compound & symmetry & system & method & remark & result & experiment \\
\hline
CsKO & F-43m, #216 & -0.8% (111) biaxial strain & DFT (LDA) & - & softest optical mode frequency at q = 0 (negative if unstable) 130.4 1/cm; ε∞ (isotropic average) 4.066 & - \\
Cd3SSe5Sn2Zn & P3m1, #156 & - & LAK & - & calculated Eg^dir 1.212 eV & - \\
BrNZr & - & freestanding sheet & DFT (LDA) & - & E_vac − E_CBM 4.8 eV & - \\
Te & Pm-3m, #221 & +1% (001) biaxial strain & PET-MAD-S 1.6 (machine-learned potential) & - & strain energy per atom 1.981 meV/atom; avg. in-plane stress (+ = tension) 0.950 GPa & - \\
wurtzite MgO & P63mc & - & SevenNet-l3i5 (machine-learned potential) & - & volume per atom 12 Å3/atom & MgO (Fm-3m): volume 9.34 Å³/atom (diffraction) \\
As6Ga8PSb & Pmm2, #25 & +2% biaxial strain in (001), no Poisson relaxation & DFT-PBEsol & - & strain energy per atom 8.119 meV/atom; avg. in-plane stress (+ = tension) 2.848 GPa & - \\
MnFeNi6 & P4/mmm & - & DFT-PBE & - & average DOS within approximately ±0.2 eV of the Fermi level 0.648 states/eV per atom; DOS spin polarization near EF -40.64 %; maximum atom-resolved spin moment 3.525 μB & - \\
Cs2Pb2Cl3Br3 & Pmmm & +2.4% uniaxial strain along [010], other dimensions held & DFT-PBEsol & - & conduction-band effective mass 0.21 m₀ & - \\
HfNiSi & F-43m, #216 & - & GW (G0W0@PBEsol) & - & calculated band-gap energy 1.2 eV & - \\
B2S2Te & I41md & -3.6% uniaxial strain along [110] & DFT-PBE & - & mean lateral strain ε_lat 0.783 % & - \\
Li3Mg & Fm-3m, #225 & - & MACE-MPA-0 (machine-learned potential) & without LO-TO splitting & highest phonon wavenumber at q = 0 (without LO–TO splitting) 333 1/cm & - \\
Sn5S3Se7 & P3m1 & - & r2SCAN+D3(BJ) & - & unit cell dimension a 3.776 Å; c 30.68 Å; volumetric mass density 5.446 g cm⁻³; mean nearest-neighbour (NN) spacing 2.661 Å; shortest bond length from S to its first coordination sphere 2.606 Å; longest S bond length in the first coordination shell 2.608 Å & - \\
SSeW & - & freestanding sheet, +1.6% equibiaxial in-plane strain & HSE06@PBE & - & calculated Eg^dir 1.960 eV & - \\
Co3Mn2Pd3 & P-4m2, #115 & - & MACE-MPA-0 (machine-learned potential) & - & stiffness matrix element C44 94.32 GPa & - \\
TlPbI3 & Pm-3m & - & MACE-MPA-0+D3(BJ) (machine-learned potential) & - & softest optical mode frequency at q = 0 (negative if unstable) -35.33 1/cm & - \\
O2PbZn & P4mm, #99 & +2.4% [110] uniaxial strain & HSE06@PBE & - & calculated band-gap energy 2.9 eV & - \\
ordered SnSe1.25S0.75 & P3m1, #156 & - & PBE0@PBE & - & calculated Eg^dir 2.113 eV & - \\
TaTiRu3Co3 & P4mm & - & DFT-r2SCAN & - & volume per atom 13 Å3/atom & - \\
Al10Cu4Ru & R-3m, #166 & +0.8% (0001) biaxial strain & DFT-PBEsol & - & average DOS within approximately ±0.4 eV of the Fermi level 0.342 states/eV per atom; strain energy per atom 1.133 meV/atom; avg. in-plane stress (+ = tension) 1.487 GPa & - \\
Pt2Pd2GeSi & Cm & -2.4% uniaxial strain along [010] & DFT-r2SCAN & - & unit cell dimension a 7.333 Å; lattice parameter b 3.861 Å; c 13.57 Å; volumetric mass density 12.25 g cm⁻³; mean nearest-neighbour (NN) spacing 2.457 Å; shortest bond length from Pd to its first coordination sphere 2.439 Å & - \\
As2Mn2Sr & P-3m1, #164 & -1% (0001) biaxial strain & DFT-PBEsol & not the ground state & unit cell dimension a 3.922 Å; c 7.297 Å; volumetric mass density 5.933 g cm⁻³; mean nearest-neighbour (NN) spacing 2.510 Å; shortest bond length from Mn to its first coordination sphere 2.370 Å; longest Mn bond length in the first coordination shell 2.399 Å & As2Mn2Sr (trigonal, corrugated honeycomb Mn layers, P-3m1): a = 4.29, c = 7.24 Å (single crystal, 5 K, single-crystal neutron diffraction) \\
GeSiO4 & Cmmm & +1.5% shear strain between [001] and [010] & PET-OMAD-S (machine-learned potential) & - & strain energy per atom 0.958 meV/atom; shear component of the stress tensor 2.379 GPa & - \\
CoNiW2 & Pmmm, #47 & - & SevenNet-0 (machine-learned potential) & - & volume per atom 13 Å3/atom & - \\
TaPbS2 & P63/mmc & - & r2SCAN+rVV10 & doubtful: it includes the strain energy of another functional's geometry & formation energy from the elements -1.1 eV atom⁻¹ & - \\